According to DFT-PBEsol, TiCo2Al (P4/mmm) has a C12 of 102.2 GPa, a C13 of 146.0 GPa, a C33 of 271.6 GPa, a C44 of 113.8 GPa, a maximum atom-resolved spin moment of 0.406 Bohr magnetons and a VRH Poisson's ratio of 0.287. When TiCo2Al (Fm-3m) is measured, the ordered moment is 0.35 μB (for Co).

According to DFT-PBEsol, MnFePtNi (P4mm) (remark: doubtful: the average over energy may be far from the value at the Fermi level itself, and can even change the other way) has a D(E) averaged from about 0.2 eV below to about 0.2 eV above EF of 0.758 states/eV per atom and a spin polarization near the Fermi level of -35.33 %.

At the DFT (LDA) level, InSbSTe2 (R3m) (remark: doubtful: the cell is unstable against strain in DFT) shows a G_VRH of 11.19 GPa, a polycrystalline Young's modulus (Hill) of 31.21 GPa, a C11 of 84.29 GPa, a C12 of 47.64 GPa, a C13 of 39.29 GPa and a C33 of 49.18 GPa.

According to optB88-vdW, 1T-TiSe2 has a calculated bandgap energy of 0.00 eV. Experimentally, it has a band gap of 0.07 eV.

At the DFT-PBEsol level, ErHfC4 (Pmmm) shows a volume of 10.0 A^3/atom.

At the DFT-r2SCAN level, K2NaAsCl6 (Fm-3m) (at 2 gigapascals) shows a volume of 25.4 A^3/atom.

At the SevenNet-0 (machine-learned potential) level, ScInO3 (R-3c) shows a C44 of 52.14 GPa, a VRH Poisson's ratio of 0.332, a longitudinal sound speed in the polycrystalline material of 6.365 km/s, a transverse elastic wave velocity in the polycrystal of 3.192 km/s and a Debye temperature derived from elastic moduli of 456.0 K.

According to WC, Ga3Al2As5 (I-4m2) has a hole effective mass (harmonic mean over directions) of 0.114 m_e.

According to CHGNet 0.3.0 (machine-learned potential), TiBiFe2O6 (R3) ((11-20) plane strained biaxially by -1%) has a volume of 12.0 A^3/atom.

According to DFT-r2SCAN, TiSiN (I41md) ((001) plane strained biaxially by -0.8%) (remark: doubtful) has a volume of 11.2 A^3/atom.

At the DFT-PBE level, K2AgFeF6 (Fm-3m) (+1% strain applied along the [111] axis) (remark: not the ground state; doubtful) shows a hole effective mass (harmonic mean over directions) of 1.173 m_e.

At the DFT-PBE level, Co3NiSi8 (C2/m) (-1.2% strain applied along the [001] axis) shows a distance from nickel to the furthest atom in its first coordination sphere of 2.352 Å and an average Poisson strain of 0.392 %.

At the DFT-PBEsol level, LuCuAsI (P3m1) shows a calculated bandgap energy of 1.07 eV.

According to DFT-r2SCAN, Heusler YAu2In (Fm-3m) has a calculated bandgap energy of 0.00 eV.

According to rev-vdW-DF2, GePbCSn (R3m) has a D(E) averaged from about 0.2 eV below to about 0.2 eV above EF of 0.211 states/eV per atom and a mean magnitude of the group velocity on the Fermi surface of 4.946 10⁵ m/s.

According to DFT (LDA), rock salt SrS (Fm-3m) has a bulk modulus B of 58 GPa. Measurements on SrS (Fm-3m) find a bulk modulus of 58 GPa.

At the PBEsol0 level, Zn2NCl (P3m1) ((0001) plane strained biaxially by +1%) shows a calculated minimum direct band gap of 1.675 eV. Experimentally, unstrained Zn2NCl (Pna21) has a band gap of 3.21 eV.

According to PBE+D3(BJ), PtSn2 (P-3m1) has a lowest zone-centre optic mode frequency (negative when imaginary) of 98.56 cm^-1.

According to PET-OMat-S (machine-learned potential), Pd2In3Al (Cmmm) has a lowest zone-centre optic mode frequency (negative when imaginary) of 50.37 cm^-1.

According to DFT-PBE, HfZrN2 (P4/mmm) has a D_calc of 10.39 g cm⁻³, a mean nearest-neighbour distance of 2.282 Å, a lattice parameter along the a axis of 3.228 Å, a c of 4.565 Å and an average distance from the N site to its 6 nearest neighbors of 2.283 Å.

According to SevenNet-l3i5 (machine-learned potential), PbZrO3 (P4mm) has a total energy with respect to the Pm-3m structure of -45.74 meV per atom.

At the r²SCAN+rVV10 level, Pd2GeSi (P21) shows a D(E) averaged from about 0.2 eV below to about 0.2 eV above EF of 0.256 states/eV per atom.

At the DFT-PBEsol level, Ni6TlAlN2 (P4/mmm) ((001) plane strained biaxially by +2.25%) shows a (001) out-of-plane strain of -2.089 %.

According to SCAN, HFeS2 (Cmcm) (at 12 gigapascals) (remark: doubtful) has a D(E) averaged from about 0.2 eV below to about 0.2 eV above EF of 0.574 states/eV per atom.